1. ordered Ga₀.₅Al₀.₅Sb (#8): MACE-MPA-0 (machine-learned potential) VRH shear modulus G 16.09 GPa, polycrystalline Young's modulus (Hill) 42.96 GPa
2. Al₄Sr (#139), (100) surface, 11.0 Å slab: r2SCAN+D4 average DOS within approximately ±0.2 eV of the Fermi level 0.334 states/eV per atom
3. TiW4 (C2/m): EAM (force field) bulk modulus B 240 GPa
4. BaSrZrTiO6 (F-43m): r²SCAN (remark: doubtful: two programs disagree under PBEsol) total (electronic + ionic) dielectric constant 146.9
5. wurtzite GaP (#186), (112̄0) surface, 7.7 Å slab: HSE06@PBE calculated direct gap E_g,dir 2.586 eV [experiment: GaP (P63mc): band gap 2.19 eV (nanostructure, film, 10 K, photoluminescence excitation)]
6. NiCo₄Rh₂ (#44), (100) surface, 5.2 Å slab: PBE γ_surf 2.25 J/m2
7. Pt (Fm-3m), neutral Pt vacancy, 27-atom cell: r²SCAN mean outward relaxation of the nearest neighbours around the defect -0.066 Å, maximum host-atom displacement 0.066 Å
8. Ga10AlInP10As2 (P1): revPBE calculated widest DOS gap near the Fermi level E_F 0.618 eV, calculated energy separation between the highest filled and lowest empty states 0.618 eV